Relaxed structures from a DFT study of Re on Hf's site in HfS2 (P-3m1)

They can include metastable forms and reference structures, such as a clean host or a free molecule. Learned potentials proposed many of the starting structures, and made any amorphous part.

A periodic cell (Hf35ReS72, charge +1, atomic moments summing to 1.8 μB), relaxed in r2SCAN+rVV10:
108
Lattice="10.8913 -6.2881 -5.8801 0 12.5762 -5.8801 10.8913 6.2881 5.8801" pbc="T T T"
Re 10.926 6.318 -11.692
S 10.898 -2.118 -7.315
S 9.089 1.042 -7.307
S 12.716 1.046 -7.309
S 7.271 4.198 -7.308
S 10.901 4.195 -7.304
S 14.526 4.197 -7.313
S 9.083 7.343 -7.304
S 12.708 7.338 -7.317
S 5.446 7.35 -7.307
S 16.354 7.352 -7.31
S 3.613 10.497 -7.312
S 7.262 10.489 -7.309
S 10.898 10.483 -7.314
S 14.543 10.486 -7.311
S 18.193 10.502 -7.295
Hf 7.274 0.006 -5.871
Hf 10.906 -0.002 -5.877
Hf 14.53 0.008 -5.872
Hf 9.088 3.146 -5.876
Hf 12.714 3.146 -5.871
Hf 5.454 3.15 -5.879
Hf 3.639 6.299 -5.871
Hf 7.267 6.297 -5.875
Hf 10.896 6.291 -5.866
Hf 14.534 6.293 -5.88
Hf 5.45 9.446 -5.876
Hf 9.082 9.438 -5.872
Hf 12.716 9.442 -5.881
Hf 16.351 9.441 -5.872
Hf 7.27 12.58 -5.873
Hf 19.984 9.459 -5.844
Hf 18.182 12.576 -5.848
S 10.909 -4.302 -4.463
S 9.1 -1.089 -4.45
S 1.729 11.601 -4.465
S 12.71 -1.077 -4.45
S 7.271 2.091 -4.442
S 10.899 2.089 -4.441
S 14.532 2.097 -4.441
S 9.078 5.242 -4.441
S 12.72 5.247 -4.443
S 16.349 5.249 -4.448
S 5.446 5.251 -4.442
S 3.609 8.422 -4.447
S 7.26 8.395 -4.442
S 10.904 8.393 -4.444
S 14.533 8.391 -4.449
S 18.17 8.402 -4.432
S 5.424 11.547 -4.449
S 9.083 11.538 -4.442
S 12.72 11.535 -4.448
S 16.36 11.536 -4.434
S 20.061 11.587 -4.433
S 1.74 1.005 -1.408
S 16.378 1.043 -1.421
S 20.089 0.97 -1.389
S 5.443 1.058 -1.435
S 9.08 1.054 -1.429
S 12.723 1.051 -1.432
S 3.637 4.185 -1.437
S 7.264 4.193 -1.424
S 10.901 4.195 -1.433
S 14.543 4.191 -1.431
S 18.182 4.167 -1.437
S 5.452 7.336 -1.428
S 9.083 7.342 -1.433
S 12.721 7.344 -1.433
S 16.357 7.333 -1.429
S 7.271 10.493 -1.431
S 10.902 10.5 -1.431
S 14.53 10.498 -1.43
S 9.093 13.664 -1.419
S 12.7 13.662 -1.434
S 10.885 16.911 -1.384
Hf 3.638 0.023 -0.029
Hf 10.902 0.007 0
Hf 14.539 0.004 -0.001
Hf 1.84 3.141 -0.034
Hf 9.089 3.149 0.006
Hf 12.717 3.149 -0.002
Hf 16.342 3.137 0.011
Hf 19.968 3.136 -0.027
Hf 5.461 3.152 0.015
Hf 7.272 6.296 0.006
Hf 10.904 6.296 -0.004
Hf 14.532 6.29 0.002
Hf 5.457 9.438 0
Hf 9.086 9.439 -0.003
Hf 12.713 9.44 0.001
Hf 7.274 12.591 0.002
Hf 10.889 12.585 0.011
Hf 12.696 15.729 -0.017
S 3.608 2.086 1.434
S 7.264 2.101 1.441
S 10.904 2.104 1.438
S 14.537 2.098 1.438
S 18.191 2.103 1.439
S 5.451 5.241 1.441
S 9.09 5.248 1.438
S 12.717 5.244 1.432
S 16.354 5.237 1.434
S 7.274 8.392 1.438
S 10.901 8.391 1.431
S 14.53 8.389 1.435
S 9.086 11.539 1.439
S 12.713 11.543 1.435
S 10.913 14.7 1.445

A periodic cell (Hf35ReS72, charge -3), relaxed in r2SCAN+rVV10:
108
Lattice="10.8913 -6.2881 -5.8801 0 12.5762 -5.8801 10.8913 6.2881 5.8801" pbc="T T T"
S 10.876 -2.157 -7.331
S 9.083 0.996 -7.301
S 12.679 0.996 -7.301
S 7.257 4.166 -7.308
S 10.881 4.158 -7.295
S 14.503 4.164 -7.303
S 5.426 7.328 -7.3
S 9.062 7.311 -7.289
S 12.697 7.31 -7.287
S 16.331 7.322 -7.301
S 7.227 10.448 -7.304
S 10.879 10.446 -7.295
S 14.527 10.447 -7.305
S 3.578 10.468 -7.325
S 18.174 10.465 -7.324
Re 10.977 -6.032 -5.883
Hf 9.229 -3.389 -5.865
Hf 12.545 -3.414 -5.878
Hf 9.068 3.076 -5.871
Hf 12.692 3.075 -5.868
Hf 7.231 6.267 -5.871
Hf 10.877 6.252 -5.864
Hf 14.523 6.263 -5.868
Hf 9.042 9.419 -5.863
Hf 12.71 9.416 -5.863
Hf 16.377 9.443 -5.862
Hf 5.373 9.455 -5.854
Hf 10.872 12.55 -5.874
Hf 7.158 12.553 -5.884
Hf 14.579 12.553 -5.886
Hf 10.886 -0.138 -5.838
S 7.245 2.052 -4.459
S 14.515 2.051 -4.456
S 5.42 5.214 -4.457
S 16.342 5.215 -4.455
S 18.178 8.387 -4.454
S 5.381 11.523 -4.461
S 9.049 11.512 -4.454
S 12.712 11.512 -4.454
S 16.374 11.52 -4.465
S 20.09 11.593 -4.454
S 9.073 -1.117 -4.435
S 12.69 -1.121 -4.438
S 10.879 2.052 -4.444
S 9.057 5.205 -4.447
S 12.701 5.204 -4.446
S 3.582 8.388 -4.448
S 7.228 8.364 -4.445
S 10.878 8.362 -4.443
S 14.53 8.365 -4.445
S 1.696 11.586 -4.403
S 10.888 -4.23 -4.262
S 1.766 1.011 -1.598
S 20.058 0.983 -1.526
S 5.394 1.005 -1.447
S 9.056 1.007 -1.426
S 12.704 1.007 -1.427
S 16.371 1.002 -1.441
S 3.581 4.134 -1.443
S 14.528 4.149 -1.441
S 18.186 4.128 -1.431
S 7.236 4.152 -1.442
S 10.88 4.152 -1.438
S 5.418 7.301 -1.431
S 9.057 7.308 -1.44
S 12.704 7.308 -1.441
S 16.344 7.299 -1.432
S 7.246 10.468 -1.43
S 10.88 10.472 -1.44
S 14.514 10.471 -1.431
S 9.073 13.643 -1.428
S 12.689 13.644 -1.423
S 10.887 16.907 -1.417
Hf 3.374 0.008 -0.02
Hf 18.341 -0.005 -0.01
Hf 5.34 3.074 -0.046
Hf 9.035 3.1 -0.014
Hf 12.717 3.102 -0.014
Hf 16.411 3.083 -0.038
Hf 3.562 6.163 -0.003
Hf 7.219 6.238 -0.019
Hf 14.54 6.243 -0.021
Hf 18.198 6.171 -0.003
Hf 10.879 6.252 -0.021
Hf 5.422 9.382 -0.004
Hf 9.063 9.416 -0.017
Hf 12.7 9.42 -0.021
Hf 16.336 9.39 -0.009
Hf 7.271 12.585 -0.001
Hf 10.885 12.609 -0.023
Hf 14.486 12.599 0.001
Hf 9.138 15.824 -0.001
Hf 12.619 15.854 0.002
S 3.591 2.043 1.445
S 18.176 2.038 1.442
S 7.223 2.071 1.414
S 10.88 2.075 1.423
S 14.535 2.069 1.414
S 5.424 5.186 1.416
S 9.061 5.21 1.408
S 12.701 5.21 1.406
S 16.336 5.187 1.417
S 7.254 8.349 1.415
S 14.508 8.35 1.411
S 10.882 8.358 1.401
S 9.075 11.511 1.417
S 12.684 11.511 1.42
S 10.878 14.675 1.44

A periodic cell (Hf35ReS72, charge -2, atomic moments summing to 0.9 μB), relaxed in r2SCAN+rVV10:
108
Lattice="10.8913 -6.2881 -5.8801 0 12.5762 -5.8801 10.8913 6.2881 5.8801" pbc="T T T"
S 10.861 -2.147 -7.319
S 9.068 1.018 -7.303
S 12.675 1.016 -7.301
S 7.245 4.178 -7.312
S 10.871 4.173 -7.296
S 14.5 4.175 -7.304
S 5.42 7.334 -7.301
S 9.053 7.319 -7.296
S 12.69 7.32 -7.296
S 16.329 7.337 -7.307
S 3.578 10.471 -7.317
S 7.226 10.459 -7.301
S 10.872 10.46 -7.303
S 14.524 10.463 -7.306
S 18.175 10.489 -7.308
Hf 10.887 -0.078 -5.851
Hf 14.456 -0.108 -5.876
Hf 9.056 3.109 -5.877
Hf 12.691 3.107 -5.865
Hf 16.311 3.109 -5.877
Hf 7.227 6.279 -5.875
Hf 10.87 6.27 -5.868
Hf 14.52 6.276 -5.872
Hf 18.157 6.31 -5.882
Hf 9.043 9.426 -5.864
Hf 12.702 9.427 -5.871
Hf 16.365 9.442 -5.863
Hf 5.385 9.456 -5.852
Hf 20.028 9.547 -5.86
Hf 7.146 12.563 -5.876
Hf 10.856 12.562 -5.876
Hf 14.552 12.562 -5.884
Hf 18.287 12.564 -5.859
S 12.671 -1.117 -4.451
S 14.503 2.063 -4.455
S 16.332 5.229 -4.455
S 18.168 8.396 -4.452
S 5.374 11.525 -4.453
S 9.044 11.518 -4.454
S 12.701 11.521 -4.456
S 16.359 11.526 -4.453
S 10.846 -4.259 -4.362
S 9.056 -1.091 -4.443
S 7.236 2.075 -4.449
S 10.868 2.068 -4.445
S 5.42 5.221 -4.447
S 9.05 5.218 -4.447
S 12.695 5.226 -4.445
S 3.589 8.381 -4.443
S 7.23 8.37 -4.444
S 10.879 8.372 -4.443
S 14.521 8.377 -4.447
S 1.736 11.522 -4.381
S 20.082 11.593 -4.436
S 1.796 1.027 -1.593
S 5.385 1.013 -1.437
S 9.042 1.022 -1.42
S 12.697 1.019 -1.426
S 16.369 1.018 -1.421
S 20.079 1.003 -1.42
S 3.573 4.144 -1.439
S 7.222 4.165 -1.427
S 10.867 4.166 -1.431
S 14.51 4.168 -1.436
S 18.157 4.16 -1.421
S 5.41 7.31 -1.421
S 9.045 7.32 -1.432
S 12.684 7.319 -1.437
S 16.324 7.316 -1.431
S 7.237 10.477 -1.427
S 10.868 10.473 -1.436
S 14.503 10.472 -1.431
S 12.685 13.633 -1.421
S 9.07 13.659 -1.419
S 10.914 16.886 -1.416
Hf 3.377 -0.004 -0.014
Re 0.179 0.117 0.026
Hf 1.677 2.907 -0.014
Hf 20.014 3.038 0.003
Hf 5.343 3.081 -0.035
Hf 9.027 3.112 -0.003
Hf 12.693 3.114 -0.011
Hf 16.352 3.106 -0.016
Hf 18.155 6.243 0.003
Hf 7.212 6.255 -0.003
Hf 10.86 6.265 -0.01
Hf 14.508 6.265 -0.011
Hf 9.048 9.426 -0.009
Hf 12.684 9.425 -0.01
Hf 16.32 9.416 -0.006
Hf 10.869 12.597 -0.015
Hf 14.49 12.592 0.006
Hf 12.642 15.8 0
S 3.562 2.053 1.441
S 7.21 2.082 1.425
S 10.871 2.084 1.43
S 14.514 2.079 1.426
S 18.152 2.069 1.441
S 5.414 5.193 1.426
S 9.05 5.221 1.426
S 12.685 5.219 1.414
S 16.317 5.216 1.424
S 7.244 8.364 1.432
S 10.867 8.369 1.414
S 14.5 8.367 1.42
S 9.061 11.52 1.428
S 12.68 11.516 1.426
S 10.873 14.676 1.44

A periodic cell (Hf35ReS72, atomic moments summing to 2.7 μB), relaxed in r2SCAN+rVV10:
108
Lattice="10.8913 -6.2881 -5.8801 0 12.5762 -5.8801 10.8913 6.2881 5.8801" pbc="T T T"
S 10.895 -2.113 -7.316
S 9.085 1.04 -7.313
S 12.708 1.042 -7.314
S 7.269 4.196 -7.311
S 10.899 4.191 -7.305
S 14.528 4.195 -7.314
S 5.444 7.347 -7.313
S 9.08 7.342 -7.305
S 12.718 7.342 -7.306
S 16.352 7.344 -7.312
S 3.618 10.491 -7.316
S 7.256 10.484 -7.314
S 10.898 10.483 -7.313
S 14.537 10.488 -7.312
S 18.176 10.494 -7.31
Hf 9.105 -3.179 -5.878
Hf 12.686 -3.178 -5.878
Hf 7.274 -0.011 -5.878
Hf 10.898 -0.011 -5.878
Hf 5.452 3.147 -5.878
Hf 9.082 3.138 -5.877
Hf 12.717 3.139 -5.878
Hf 3.629 6.305 -5.878
Hf 7.259 6.296 -5.877
Hf 10.899 6.292 -5.875
Hf 14.537 6.292 -5.877
Hf 5.439 9.442 -5.878
Hf 9.077 9.443 -5.877
Hf 12.718 9.442 -5.877
Hf 16.353 9.44 -5.878
Hf 1.8 9.474 -5.878
Hf 3.591 12.575 -5.878
Hf 7.253 12.576 -5.878
S 10.896 -4.281 -4.453
S 18.176 8.403 -4.451
S 16.366 11.538 -4.451
S 1.741 11.577 -4.453
S 20.052 11.577 -4.455
S 9.09 -1.07 -4.449
S 12.706 -1.068 -4.449
S 7.266 2.091 -4.447
S 10.9 2.089 -4.447
S 14.531 2.093 -4.444
S 5.444 5.246 -4.447
S 9.078 5.241 -4.45
S 12.718 5.24 -4.447
S 16.35 5.245 -4.445
S 3.619 8.406 -4.448
S 7.259 8.395 -4.447
S 10.897 8.394 -4.448
S 14.533 8.39 -4.446
S 5.428 11.536 -4.448
S 9.078 11.537 -4.444
S 12.718 11.537 -4.445
S 1.742 1.005 -1.421
S 5.428 1.043 -1.425
S 9.076 1.045 -1.431
S 12.716 1.046 -1.433
S 16.366 1.046 -1.428
S 20.054 1.006 -1.423
S 3.618 4.178 -1.425
S 7.261 4.192 -1.429
S 10.898 4.189 -1.429
S 14.536 4.188 -1.431
S 18.177 4.176 -1.428
S 5.444 7.338 -1.431
S 9.078 7.342 -1.429
S 12.718 7.342 -1.429
S 16.351 7.336 -1.43
S 7.264 10.489 -1.433
S 10.895 10.493 -1.43
S 14.529 10.491 -1.429
S 9.089 13.65 -1.427
S 12.705 13.652 -1.428
S 10.899 16.863 -1.422
Re 0.006 0.003 0.002
Hf 10.898 0.003 0.002
Hf 14.541 0.006 0.001
Hf 18.203 0.007 0.002
Hf 5.441 3.141 0.001
Hf 9.078 3.14 0.001
Hf 12.718 3.14 0
Hf 16.355 3.141 0.002
Hf 3.628 6.282 0.002
Hf 7.259 6.291 0.001
Hf 10.897 6.291 -0.002
Hf 14.535 6.287 0
Hf 5.452 9.436 0.002
Hf 9.078 9.443 0
Hf 12.713 9.443 0
Hf 7.275 12.588 0.001
Hf 10.898 12.592 0.002
Hf 9.108 15.761 0.002
S 3.618 2.088 1.434
S 7.258 2.094 1.435
S 10.898 2.099 1.437
S 14.538 2.098 1.437
S 18.177 2.092 1.439
S 5.443 5.238 1.435
S 9.078 5.241 1.428
S 12.716 5.239 1.429
S 16.35 5.236 1.436
S 7.267 8.388 1.437
S 10.895 8.391 1.429
S 14.526 8.386 1.434
S 9.086 11.54 1.437
S 12.71 11.541 1.436
S 10.901 14.695 1.438

A periodic cell (Hf35ReS72, charge +2, atomic moments summing to 1 μB), relaxed in r2SCAN+rVV10 with forces of up to 0.15 eV/Å left:
108
Lattice="10.8913 -6.2881 -5.8801 0 12.5762 -5.8801 10.8913 6.2881 5.8801" pbc="T T T"
Re 10.911 6.467 -11.421
S 10.898 -2.13 -7.288
S 9.089 1.039 -7.3
S 12.717 1.035 -7.3
S 7.278 4.203 -7.318
S 10.9 4.201 -7.311
S 14.521 4.201 -7.314
S 9.091 7.339 -7.32
S 12.707 7.338 -7.32
S 5.445 7.353 -7.303
S 16.358 7.357 -7.3
S 3.61 10.508 -7.279
S 7.255 10.49 -7.296
S 10.901 10.479 -7.31
S 14.548 10.488 -7.298
S 18.193 10.512 -7.289
Hf 7.261 0.036 -5.856
Hf 10.9 0.006 -5.87
Hf 14.546 0.037 -5.857
Hf 12.708 3.15 -5.878
Hf 5.449 3.159 -5.889
Hf 9.088 3.155 -5.878
Hf 3.647 6.299 -5.857
Hf 7.266 6.298 -5.878
Hf 10.899 6.296 -5.857
Hf 14.535 6.3 -5.878
Hf 18.16 6.305 -5.859
Hf 5.443 9.431 -5.856
Hf 9.08 9.438 -5.872
Hf 12.723 9.438 -5.873
Hf 16.365 9.441 -5.857
Hf 7.282 12.576 -5.869
Hf 14.526 12.572 -5.871
S 9.094 -1.087 -4.441
S 12.709 -1.082 -4.436
S 7.274 2.099 -4.438
S 10.897 2.09 -4.44
S 14.526 2.098 -4.437
S 5.461 5.244 -4.441
S 9.08 5.246 -4.442
S 12.719 5.244 -4.445
S 16.342 5.244 -4.445
S 3.604 8.412 -4.441
S 7.271 8.387 -4.439
S 10.901 8.393 -4.442
S 14.536 8.392 -4.442
S 18.195 8.414 -4.438
S 5.437 11.541 -4.424
S 9.085 11.533 -4.44
S 12.716 11.533 -4.443
S 16.372 11.548 -4.425
S 1.72 11.599 -4.43
S 20.082 11.598 -4.436
S 10.897 -4.254 -4.323
S 18.151 4.181 -1.452
S 5.435 1.065 -1.418
S 9.074 1.055 -1.428
S 12.726 1.051 -1.427
S 16.37 1.061 -1.42
S 3.647 4.178 -1.447
S 7.259 4.187 -1.419
S 10.9 4.196 -1.429
S 14.542 4.188 -1.419
S 5.447 7.326 -1.43
S 9.08 7.34 -1.433
S 12.717 7.342 -1.432
S 16.357 7.328 -1.427
S 7.273 10.496 -1.426
S 10.9 10.503 -1.426
S 14.528 10.497 -1.428
S 9.099 13.641 -1.43
S 12.706 13.638 -1.431
S 1.657 0.97 -1.297
S 20.143 0.971 -1.302
S 10.899 16.945 -1.313
Hf 1.904 3.203 -0.053
Hf 19.889 3.195 -0.062
Hf 3.674 0.021 0.009
Hf 10.9 0.011 -0.003
Hf 18.139 0.021 0.003
Hf 12.704 3.15 0.01
Hf 5.492 3.154 0.046
Hf 9.097 3.152 0.011
Hf 16.31 3.151 0.042
Hf 7.28 6.294 0.011
Hf 10.898 6.3 0.003
Hf 14.521 6.298 0.01
Hf 5.461 9.445 -0.008
Hf 9.089 9.433 0.002
Hf 12.712 9.437 0.003
Hf 10.9 12.567 0.034
Hf 9.126 15.706 -0.035
Hf 12.669 15.697 -0.038
S 3.607 2.11 1.446
S 10.9 2.098 1.447
S 18.192 2.106 1.445
S 9.086 5.245 1.442
S 12.712 5.246 1.439
S 16.35 5.247 1.447
S 7.267 8.392 1.437
S 10.901 8.391 1.439
S 14.534 8.395 1.437
S 9.085 11.534 1.447
S 12.719 11.536 1.448
S 7.271 2.099 1.456
S 14.533 2.096 1.454
S 5.453 5.247 1.452
S 10.896 14.687 1.452

A periodic cell (Hf35ReS72, charge -1, atomic moments summing to 1.8 μB), relaxed in r2SCAN+rVV10:
108
Lattice="10.8913 -6.2881 -5.8801 0 12.5762 -5.8801 10.8913 6.2881 5.8801" pbc="T T T"
S 10.896 -2.094 -7.331
S 9.08 1.05 -7.307
S 12.708 1.049 -7.306
S 7.265 4.198 -7.31
S 10.893 4.195 -7.299
S 14.524 4.196 -7.307
S 9.078 7.343 -7.305
S 12.712 7.341 -7.303
S 5.441 7.354 -7.307
S 16.347 7.352 -7.307
S 3.589 10.495 -7.31
S 7.244 10.481 -7.31
S 10.893 10.48 -7.311
S 14.541 10.482 -7.311
S 18.197 10.493 -7.31
Hf 7.277 -0.021 -5.875
Hf 10.892 -0.013 -5.872
Hf 5.451 3.145 -5.882
Hf 9.076 3.146 -5.872
Hf 12.709 3.143 -5.872
Hf 3.627 6.307 -5.882
Hf 7.254 6.303 -5.881
Hf 10.893 6.297 -5.872
Hf 14.534 6.298 -5.876
Hf 9.068 9.448 -5.872
Hf 12.718 9.446 -5.873
Hf 1.781 9.487 -5.857
Hf 5.417 9.467 -5.862
Hf 16.368 9.461 -5.868
Hf 20.012 9.5 -5.85
S 10.903 -4.282 -4.458
S 9.089 -1.075 -4.458
S 12.703 -1.071 -4.46
S 5.447 5.242 -4.451
S 5.401 11.542 -4.454
S 9.065 11.536 -4.454
S 12.718 11.536 -4.454
S 16.388 11.546 -4.46
S 7.263 2.09 -4.448
S 10.892 2.094 -4.443
S 14.527 2.095 -4.448
S 9.073 5.247 -4.445
S 12.713 5.246 -4.444
S 16.349 5.249 -4.45
S 3.614 8.393 -4.444
S 7.253 8.394 -4.448
S 10.894 8.392 -4.445
S 14.537 8.392 -4.448
S 18.173 8.399 -4.445
S 1.737 11.536 -4.399
S 20.072 11.554 -4.42
S 1.737 1.044 -1.481
S 20.072 1.028 -1.46
S 5.401 1.039 -1.426
S 9.065 1.045 -1.425
S 12.718 1.045 -1.425
S 16.387 1.036 -1.42
S 3.613 4.189 -1.437
S 7.252 4.187 -1.43
S 10.894 4.189 -1.434
S 14.537 4.19 -1.431
S 18.173 4.182 -1.434
S 5.446 7.339 -1.427
S 9.073 7.335 -1.434
S 12.714 7.336 -1.436
S 16.349 7.334 -1.43
S 7.263 10.492 -1.432
S 10.892 10.487 -1.436
S 14.527 10.485 -1.433
S 9.09 13.657 -1.421
S 12.704 13.651 -1.42
S 10.902 16.862 -1.422
Re 0.048 0.003 0
Hf 3.442 0.005 0.001
Hf 7.19 0.001 0
Hf 10.884 0.002 0
Hf 14.573 0.002 0
Hf 18.313 0.004 0
Hf 1.782 3.092 -0.022
Hf 5.415 3.115 -0.018
Hf 9.068 3.133 -0.007
Hf 12.718 3.135 -0.007
Hf 16.367 3.121 -0.01
Hf 20.012 3.082 -0.029
Hf 3.627 6.272 0.003
Hf 7.254 6.279 0.002
Hf 10.893 6.285 -0.008
Hf 14.533 6.283 -0.003
Hf 5.451 9.437 0.003
Hf 9.076 9.437 -0.007
Hf 12.71 9.439 -0.008
Hf 7.279 12.603 -0.004
Hf 10.893 12.595 -0.008
S 3.589 2.089 1.434
S 7.243 2.098 1.428
S 10.894 2.101 1.432
S 14.54 2.099 1.431
S 18.196 2.09 1.432
S 5.441 5.227 1.428
S 9.079 5.238 1.426
S 12.712 5.24 1.424
S 16.347 5.23 1.428
S 7.265 8.384 1.431
S 10.894 8.387 1.42
S 14.524 8.385 1.428
S 9.081 11.533 1.428
S 12.709 11.532 1.427
S 10.894 14.675 1.453

A periodic cell (Hf17ReS36, charge +3), relaxed in HSE06:
54
Lattice="10.8913 0 0 5.4457 9.4321 0 0 0 11.7602" pbc="T T T"
Hf 7.223 0.03 0.002
Hf 10.907 6.279 0.039
Hf 5.469 3.143 0.133
Re 10.829 0.036 0.466
S 9.061 5.224 1.43
S 12.748 5.215 1.422
S 10.917 8.396 1.444
S 3.611 2.076 1.47
S 7.312 2.08 1.472
S 5.46 5.274 1.457
S 7.143 8.469 1.505
S 10.898 1.949 1.575
S 14.668 8.396 1.572
S 1.791 1.048 4.379
S 9.085 1.043 4.378
S 5.441 1.059 4.399
S 3.628 4.193 4.405
S 7.249 4.189 4.397
S 10.887 4.172 4.362
S 5.43 7.361 4.377
S 9.047 7.353 4.356
S 12.722 7.351 4.362
Hf 3.627 0.005 5.825
Hf 7.247 0.002 5.835
Hf 5.44 3.148 5.844
Hf 9.07 3.152 5.828
Hf 12.698 3.152 5.837
Hf 7.261 6.288 5.821
Hf 10.883 6.291 5.763
Hf 14.508 6.287 5.834
Hf 10.883 0.006 5.874
S 9.087 5.258 7.24
S 12.674 5.259 7.247
S 10.882 8.363 7.24
S 3.61 2.087 7.273
S 7.27 2.092 7.274
S 10.882 2.108 7.276
S 5.443 5.263 7.269
S 7.26 8.381 7.266
S 14.508 8.387 7.275
S 5.474 1.078 10.337
S 3.688 4.149 10.31
S 7.247 4.166 10.327
S 10.906 4.144 10.366
S 9.073 7.352 10.364
S 12.753 7.363 10.374
S 1.639 0.932 10.508
S 9.312 0.916 10.52
S 5.446 7.557 10.498
Hf 3.667 0.035 11.73
Hf 1.897 3.153 11.706
Hf 9.04 3.174 11.723
Hf 3.662 6.227 11.71
Hf 7.248 6.274 11.708

A periodic cell (Hf17ReS36, charge +2, net moment 1 μB), relaxed in HSE06 with forces of up to 0.13 eV/Å left:
54
Lattice="10.8913 0 0 5.4457 9.4321 0 0 0 11.7602" pbc="T T T"
Hf 10.893 6.277 0.022
Hf 9.118 9.427 0.016
Hf 5.452 3.123 0.088
Re 10.937 0.191 0.337
S 3.599 2.09 1.45
S 7.314 2.082 1.444
S 9.06 5.208 1.413
S 12.733 5.201 1.418
S 5.454 5.25 1.439
S 14.645 8.427 1.417
S 7.158 8.44 1.462
S 10.912 8.376 1.451
S 10.89 1.985 1.579
S 1.796 1.045 4.4
S 9.085 1.044 4.405
S 5.442 1.055 4.413
S 3.63 4.19 4.425
S 7.252 4.189 4.425
S 10.888 4.181 4.398
S 5.441 7.337 4.425
S 9.057 7.34 4.394
S 12.72 7.339 4.395
Hf 3.63 -0.001 5.842
Hf 10.887 6.29 5.815
Hf 12.699 9.429 5.844
Hf 5.441 3.142 5.866
Hf 9.072 3.146 5.856
Hf 12.702 3.149 5.856
Hf 7.257 6.287 5.861
Hf 14.516 6.287 5.859
Hf 16.331 9.427 5.88
S 3.613 2.083 7.293
S 7.266 2.085 7.294
S 10.888 2.098 7.296
S 5.441 5.243 7.304
S 9.09 5.245 7.28
S 12.685 5.245 7.281
S 7.268 8.389 7.295
S 10.886 8.375 7.269
S 14.508 8.387 7.295
S 5.446 1.056 10.342
S 10.904 4.147 10.346
S 3.671 4.154 10.3
S 7.233 4.172 10.301
S 12.725 7.338 10.345
S 9.072 7.348 10.354
S 5.459 7.502 10.426
S 1.636 0.918 10.461
S 9.276 0.955 10.46
Hf 7.262 0.001 11.749
Hf 1.9 3.2 11.693
Hf 9.004 3.187 11.686
Hf 3.684 6.302 11.718
Hf 7.222 6.297 11.717

A periodic cell (Hf17ReS36, charge +1, net moment 2 μB), relaxed in HSE06:
54
Lattice="10.8913 0 0 5.4457 9.4321 0 0 0 11.7602" pbc="T T T"
Hf 5.443 3.141 0.034
Hf 10.9 6.289 0.015
Hf 14.536 6.316 0.036
Hf 12.736 9.424 0.035
Re 0.045 0.036 0.106
S 10.903 1.978 1.42
S 3.617 2.087 1.438
S 7.298 2.103 1.435
S 9.061 5.224 1.411
S 12.711 5.226 1.437
S 5.47 5.255 1.44
S 7.168 8.443 1.412
S 10.884 8.389 1.436
S 14.617 8.439 1.453
S 1.802 1.042 4.419
S 5.444 1.05 4.438
S 9.072 1.044 4.439
S 3.63 4.19 4.439
S 7.253 4.188 4.443
S 10.885 4.183 4.422
S 5.44 7.334 4.437
S 9.065 7.333 4.422
S 12.71 7.337 4.428
Hf 5.44 3.141 5.883
Hf 9.073 3.14 5.873
Hf 12.701 3.144 5.867
Hf 7.254 6.288 5.876
Hf 10.887 6.286 5.853
Hf 14.517 6.285 5.873
Hf 9.071 9.428 5.863
Hf 12.703 9.427 5.874
Hf 16.33 9.427 5.878
S 3.615 2.085 7.308
S 7.259 2.09 7.316
S 10.892 2.092 7.308
S 5.44 5.242 7.318
S 9.078 5.241 7.303
S 12.695 5.236 7.3
S 7.26 8.386 7.308
S 10.881 8.376 7.299
S 14.518 8.381 7.316
S 5.474 1.055 10.338
S 3.656 4.209 10.336
S 7.265 4.189 10.316
S 10.901 4.181 10.327
S 9.071 7.344 10.333
S 12.732 7.346 10.349
S 1.73 0.998 10.371
S 9.212 0.956 10.382
S 5.437 7.489 10.384
Hf 3.65 0.02 11.726
Hf 9.072 3.134 11.719
Hf 1.846 3.152 11.72
Hf 7.244 6.295 11.727

A periodic cell (Hf17ReS36, net moment 3 μB), relaxed in HSE06:
54
Lattice="10.8913 0 0 5.4457 9.4321 0 0 0 11.7602" pbc="T T T"
Re 0.008 0.001 0.001
Hf 3.609 0.002 0.002
Hf 7.297 0.001 0
Hf 1.808 3.124 0
Hf 9.093 3.132 0
Hf 3.654 6.312 0.001
Hf 7.256 6.304 0.001
Hf 10.904 6.295 0.013
S 10.895 2.009 1.409
S 3.63 2.094 1.434
S 7.272 2.094 1.429
S 5.451 5.245 1.433
S 9.083 5.243 1.432
S 12.719 5.238 1.43
S 7.188 8.426 1.411
S 10.897 8.393 1.431
S 14.61 8.431 1.413
S 1.814 1.046 4.442
S 5.444 1.048 4.446
S 9.075 1.045 4.443
S 3.631 4.19 4.447
S 7.257 4.191 4.45
S 10.891 4.188 4.44
S 5.444 7.336 4.443
S 9.072 7.339 4.438
S 12.709 7.338 4.437
Hf 3.627 -0.001 5.88
Hf 1.814 3.139 5.88
Hf 5.442 3.14 5.888
Hf 9.076 3.139 5.879
Hf 7.259 6.292 5.879
Hf 10.891 6.289 5.87
Hf 14.521 6.289 5.879
Hf 5.445 9.431 5.879
Hf 12.706 9.431 5.879
S 3.625 2.091 7.322
S 7.262 2.092 7.32
S 10.891 2.093 7.316
S 5.444 5.242 7.318
S 9.077 5.24 7.309
S 12.703 5.239 7.31
S 7.26 8.385 7.317
S 10.889 8.381 7.312
S 14.52 8.384 7.315
S 1.742 1.004 10.348
S 5.454 1.043 10.332
S 3.633 4.198 10.33
S 7.267 4.194 10.329
S 10.901 4.19 10.33
S 9.077 7.341 10.332
S 12.723 7.34 10.328
S 9.163 1.009 10.351
S 5.457 7.427 10.351
Hf 5.446 3.142 11.749
